Calculated properties

* MnSbS2Br in C2/m, spins alternating (001) planes: DFT-PBEsol average volume per atom 22 A^3/atom [experiment: MnSbS2Br (C2/m): volume 23.38 Å³/atom (diffraction)]
* eta carbide (Fe2C), no spin: DFT-PBEsol N(E) within ~0.2 eV of EF 1.799 states/eV per atom, total energy with respect to the ferromagnetically initialised solution 134.1 meV per Fe atom